| crystal | symmetry | case | experiment | functional | remark | result |
|---|---|---|---|---|---|---|
| Li2PdO2 | C2 | - | Li2PdO2 (Immm): volume 10.41 Å³/atom (diffraction) | DFT-PBE | - | volume 10.8 Å³/atom |
| B1 hafnium mononitride | - | - | a = 4.52 Å (fcc), density 14 g/cm³ (theoretical density) | DFT-PBEsol | - | lattice constant a 4.490 Å; density 14.12 g/cm³; mean distance to the nearest neighbour 2.245 Å |
| Zr₄AgCu | C2/m | - | - | DFT (LDA) | - | calculated band gap 0.00 eV |
| PdNi | Imma | - | - | DFT (LDA) | doubtful: it includes the strain energy of another functional's geometry | energy relative to the R-3m order -10.73 meV/atom |
| KTi2CP | P4mm | -2.25% biaxial strain in the (110) plane | - | DFT-r2SCAN | - | volume 21.2 Å³/atom |
| Ag₃Cu₃Sn₂ | Pm | - | - | DFT-PBE | - | energy of formation 0.05 eV/atom |
| titania-II | Pbcn | +0.5% uniaxial strain along [001] | unstrained TiO2 (P42/mnm): volume 10.39 Å³/atom (diffraction) | Buckingham (force field) | - | volume 10.0 Å³/atom |
| antimony(III,V) oxide | Pna2₁ | - | formation enthalpy -1.568 eV/atom (cervantite, 298.15 K) | DFT-PBEsol | - | energy of formation -1.38 eV/atom |
| GaAlPSb | P3m1 | - | - | DFT-PBE | - | bulk modulus 55 GPa |
| PbGeP₂ | P3m1 | - | - | PBE+D3(BJ) | without LO-TO splitting | top optical phonon 408 cm-1 |
| NaPt₃C | P6/mmm | on the lattice of NaPt3B | - | DFT-r2SCAN | - | density of states within about 0.2 eV of the Fermi level 0.187 states/eV per atom |
| calcium sulphate | F4̄3m | - | CaSO4 (Cmcm): volume 12.76 Å³/atom (diffraction) | DFT-PBEsol | - | volume 25.2 Å³/atom |
| Ba2HfTiO6 | Fm-3m | - | - | r2SCAN0 | - | calculated smallest direct gap 5.042 eV |
| WTeO₆ | P4/mmm | at 10 GPa | - | DFT (LDA) | - | volume 12.9 Å³/atom |
| rock-salt gallium(III) nitride | Fm3̄m | - | - | DFT-PBE | - | energy relative to the wurtzite structure 478.7 meV/atom |
| lead sulphide | - | atomically thin sheet | - | DFT-PBEsol | - | ionization energy 4.42 eV |